crystal & symmetry & system & observed & method & remark & result \\
\hline
delafossite copper indium oxide & R3̄m & under +2.4% shear between [0001] and [11̄00] & unstrained CuInO2 (3-layer polytype, R-3m): highest zone-centre phonon = 678 cm⁻¹ (powder, Raman) & PBEsol & without LO-TO splitting & highest optical phonon frequency at Γ 655 1/cm \\
cubic zinc dioxide & - & -1.5% equibiaxial strain in (001) & - & PBEsol & - & atomic volume 9 Å^3/atom \\
iridium(VI) oxide & R3̄c & - & - & PBEsol & - & density of states N(E) averaged over approximately EF ± 0.4 eV 0.549 states/eV per atom \\
HfNbMo2C4 & Cmmm & - & - & PET-MAD-S 1.6 (machine-learned potential) & - & atomic volume 11 Å^3/atom \\
ordered Ba₀.₅Sr₀.₅O₂ & Cmmm & -1% equibiaxial strain in (100) & - & RS-DDH & - & calculated Eg^dir 5.423 eV \\
BaHgS2 & R-3m & - & - & RS-DDH & - & calculated E_gap 4.1 eV \\
zirconium digermanide & P2₁/m & - & - & LDA & - & density of states N(E) averaged over approximately EF ± 0.4 eV 0.292 states/eV per atom \\
ZrMo4VN6 & R3 & - & - & r²SCAN+SOC & - & atomic volume 10 Å^3/atom \\
Cs2MnCl5Br & I4mm & - & - & optB88-vdW & - & magnetization M 0.3 Bohr magnetons per atom \\
Ni2As2O7 & C2/m & at 15 GPa & Ni2As2O7 (P1) at ambient pressure: volume = 11.44 Å³/atom (295 K, diffraction) & r2SCAN & - & atomic volume 10 Å^3/atom \\
Mg₃Mn₃Se₄Te₂ & P3m1 & +3% equibiaxial strain in (0001) & - & PBEsol & not the ground state & magnetization M 1.2 Bohr magnetons per atom \\
K₂Ga₂S₂TeSe & Pm & - & - & HSE06 & - & calculated E_gap 1.9 eV \\
YCuOSe & P4/nmm & external pressure of 2.5 GPa & - & SevenNet-l3i5 (machine-learned potential) & - & atomic volume 16 Å^3/atom \\
Ti₂PtS₄Se₂ & P3m1 & - & - & r²SCAN+rVV10 & - & heat of formation -1.2 eV atom⁻¹ \\
Co₂In₃ & P3̄m1 & - & - & PBEsol & - & atomic volume 17 Å^3/atom \\
CaPb₂Te₃ & Immm & - & - & evGW@r²SCAN & - & calculated E_gap 1.6 eV \\